First-principles data

Al(OH)2Br·2H2O [#15] by r2SCAN+SOC → band gap Eg including spin-orbit coupling (r2SCAN) 5.44 eV
Li3Ir2H9 [#194] by r2SCAN+SOC → band gap Eg including spin-orbit coupling (r2SCAN) 1.95 eV
ThNH [#216] by r2SCAN+SOC → band gap Eg including spin-orbit coupling (r2SCAN) 2.36 eV
garnet-type Na3Sc2V3O12 by r2SCAN+SOC → band gap Eg including spin-orbit coupling (r2SCAN) 3.60 eV
HfP2S8 [#118] by r2SCAN+SOC → band gap Eg including spin-orbit coupling (r2SCAN) 1.85 eV
Rb2Li2TiS4 [P42/mcm] by r2SCAN+SOC → band gap Eg including spin-orbit coupling (r2SCAN) 2.56 eV
C16H13BrO [#2] by r2SCAN+SOC → band gap Eg including spin-orbit coupling (r2SCAN) 2.52 eV
K3Y2ScSe6 [C2/m] by r2SCAN+SOC → band gap Eg including spin-orbit coupling (r2SCAN) 1.95 eV
CaGe(BO3)2 [#15] by r2SCAN+SOC → band gap Eg including spin-orbit coupling (r2SCAN) 5.27 eV
Li3CuH4 [#31] by r2SCAN+SOC → band gap Eg including spin-orbit coupling (r2SCAN) 2.47 eV
K4Y3BiO8 [#166] by r2SCAN+SOC → band gap Eg including spin-orbit coupling (r2SCAN) 2.91 eV
SrZn2P2 [#164] by r2SCAN+SOC → band gap Eg including spin-orbit coupling (r2SCAN) 1.08 eV; vs measured: optical gap 1.7 eV (an indirect gap, at an unstated temperature, from a diffuse-reflectance Tauc plot, on a powder)
C36H20N10O10Pb2 [#2] by r2SCAN+SOC → band gap Eg including spin-orbit coupling (r2SCAN) 2.69 eV
Li6AsS5At [#1] by r2SCAN+SOC → band gap Eg including spin-orbit coupling (r2SCAN) 1.20 eV
(NO)(IF5)(NO3) [#2] by r2SCAN+SOC → band gap Eg including spin-orbit coupling (r2SCAN) 1.99 eV
LiAgSe [#70] by r2SCAN+SOC → band gap Eg including spin-orbit coupling (r2SCAN) 1.88 eV
orthorhombic perovskite BiInO3 [#33] by r2SCAN+SOC → band gap Eg including spin-orbit coupling (r2SCAN) 3.06 eV
RbSrTaS4 [P21/m] by r2SCAN+SOC → band gap Eg including spin-orbit coupling (r2SCAN) 2.84 eV
Rb2Zn(CO3)2 [#12] by r2SCAN+SOC → band gap Eg including spin-orbit coupling (r2SCAN) 3.47 eV
Ba3Y2O6 [#55] by r2SCAN+SOC → band gap Eg including spin-orbit coupling (r2SCAN) 2.99 eV
PtTe2S6 [#12] by r2SCAN+SOC → band gap Eg including spin-orbit coupling (r2SCAN) 0.71 eV
AcAlTeO6 [#163] by r2SCAN+SOC → band gap Eg including spin-orbit coupling (r2SCAN) 4.19 eV
Ba3Sr3Sb2P4 [#189] by r2SCAN+SOC → band gap Eg including spin-orbit coupling (r2SCAN) 0.52 eV
CsAu(SeO4)2 [#12] by r2SCAN+SOC → band gap Eg including spin-orbit coupling (r2SCAN) 1.94 eV